Simulation summary

Task: estimate the DFT (PBEsol) result for silver bismuth sulfide (AgBi₃S₆) (P1̄).
Answer: softest optical mode frequency at q = 0 (negative if unstable) 30.02 cm^-1

Task: estimate the DFT (PBEsol) result for Zr₃Ge₃N₈ (R3̄m) (remark: without LO-TO splitting).
Answer: highest-frequency Γ mode without LO–TO splitting 825 cm^-1

Q: What does GLLB-SC give for MgAg2SnTe4 (I-4) (+2.4% uniaxial strain along [100])?
A: The calculated band-gap energy is 0.93 eV.

Task: estimate the DFT (PBEsol) result for AlScIn2N4 (Cmmm).
Answer: calculated band-gap energy 1.06 eV

Q: What does HSE06 hybrid DFT give for Ti₅Sn intermetallic (Cmmm)?
A: The softest optical mode frequency at q = 0 (negative if unstable) is 138.7 cm^-1.

Task: estimate the r2SCAN meta-GGA result for AuAlSeTe (I2₁2₁2₁).
Answer: softest optical mode frequency at q = 0 (negative if unstable) -35.85 cm^-1

Q: What does evGW0@r2SCAN give for ZrSnSSe3 (Cm)?
A: The calculated band-gap energy is 1.51 eV.

Q: What does SOGGA give for ZrNi₂Zn₃ intermetallic (P6/mmm) (remark: without LO-TO splitting)?
A: The highest-frequency Γ mode without LO–TO splitting is 351 cm^-1.

Experimentally, GaN (P63mc) has a volume of 11.52 Å³/atom (diffraction).
Task: estimate the PBEsol+D3 result for wurtzite gallium nitride (P6₃mc).
Answer: volume per atom 11.4 A^3/atom

Q: What does LDA+U give for MgLa₂SiO₆ (R3̄)?
A: The Debye temperature ΘD from the average sound velocity is 414.6 K.

Experiment gives unstrained RbFeSe2 (C2/c) an ordered moment of 2.66 μB (for Fe, moment perpendicular to chain).
Task: estimate the r2SCAN meta-GGA result for RbFeSe2 (C2/c) (+1.6% biaxial strain in the (010) plane).
Answer: highest Γ-point phonon frequency of the simulation cell 293.4 cm^-1, maximum local spin moment 3.460 Bohr magnetons, ΔE vs. the undeformed cell 2.195 meV per atom and mean biaxial stress (tension positive) 0.701 GPa

Task: estimate the HSE06 hybrid DFT result for Ca₃MgCu₂ intermetallic (P4/mmm).
Answer: softest optical mode frequency at q = 0 (negative if unstable) 66.94 cm^-1

Task: estimate the DFT (PBEsol) result for MgMoO4 (C2/c) (remark: without LO-TO splitting).
Answer: highest-frequency Γ mode without LO–TO splitting 868 cm^-1

Task: estimate the r2SCAN meta-GGA result for In₅SnSb₃Te (P1).
Answer: softest optical mode frequency at q = 0 (negative if unstable) 47.37 cm^-1

Task: estimate the rMS-RPBEl result for InAl₃N₃As (Pm).
Answer: volume per atom 14.4 A^3/atom

Q: What does r2SCAN+D3(BJ) give for WMo₂S₅Te (P3m1) ((0001) plane strained biaxially by +1%)?
A: The lattice constant a is 3.258 Å, the lattice parameter c is 18.80 Å, the ρ_calc is 6.379 g/cm3, the avg. NN distance rNN is 2.448 Å, the minimum first-shell coordination distance d_min of Mo is 2.400 Å and the longest Mo bond length in the first coordination shell is 2.696 Å.

Task: estimate the r2SCAN meta-GGA result for lanthanum copper arsenide (LaCuAs) (P6̄m2).
Answer: volume per atom 21.6 A^3/atom

Task: estimate the HSE06 hybrid DFT result for W₂CrFe intermetallic (Fm3̄m).
Answer: volume per atom 13.9 A^3/atom

Q: What does HSE06 hybrid DFT give for MgBeCd4Se2Te4 (C2) (+2% uniaxial strain along [010])?
A: The calculated band-gap energy is 1.71 eV.

Q: What does HSE06 hybrid DFT give for Ti2NbSi2 (P4/mbm) (-3% uniaxial strain along [110])?
A: The mean density of states in a window of roughly ±0.2 eV centred on EF is 0.338 states/eV per atom, the ΔE vs. the undeformed cell is 12.88 meV per atom and the σ_uniaxial (tensile > 0) is -9.080 GPa.

Q: What does DFT (PBEsol) give for La₄Zr intermetallic (R3̄m) (at 2 GPa)?
A: The softest optical mode frequency at q = 0 (negative if unstable) is 27.32 cm^-1.

Task: estimate the DFT (PBEsol) result for CeMnSi (P4/nmm).
Answer: volume per atom 17.9 A^3/atom

Q: What does DFT (PBEsol) give for La₂H₂Te₂SeS (Pm)?
A: The nearest-neighbor distance averaged over Se atoms is 1.493 Å and the nearest-neighbor distance averaged over S atoms is 2.860 Å.

Q: What does r2SCAN meta-GGA give for hafnium copper germanide (Hf₂CuGe) (P4/mmm)?
A: The mean density of states in a window of roughly ±0.2 eV centred on EF is 0.693 states/eV per atom and the average Fermi velocity is 3.501 10⁵ m/s.